Compound  Space group  Theory  Index of refraction (n)  Optical birefringence  observed
Mg3In2N4  P-3m1  r2SCAN, of the electrons alone, at long wavelengths  2.646  0.120  -
YCsS2  R-3m, no. 166  r2SCAN, of the electrons alone, at long wavelengths  2.136  0.128  -
TiMgHo2O6  P2_1, no. 4  r2SCAN, of the electrons alone, at long wavelengths  2.153  0.072  -
CsCa(CO3)F  P-6m2  r2SCAN, of the electrons alone, at long wavelengths  1.590  0.106  -
Na3SrW4O7N5  P1  r2SCAN, of the electrons alone, at long wavelengths  2.738  0.433  -
beryllium aluminum oxide  R32, no. 155  r2SCAN, of the electrons alone, at long wavelengths  1.504  0.035  BeAl2O4 (chrysoberyl, Pnma): refractive index = 1.748 (natural mineral), size of the birefringence = 0.009 (single crystal, at 589 nm)
NaClO3  R3m  r2SCAN, of the electrons alone, at long wavelengths  1.539  0.119  NaClO3 (P213): refractive index = 1.515 (powder, at 589 nm, grain immersion in white light)
LuCa2AsO6  R-3, no. 148  r2SCAN, of the electrons alone, at long wavelengths  1.964  0.034  -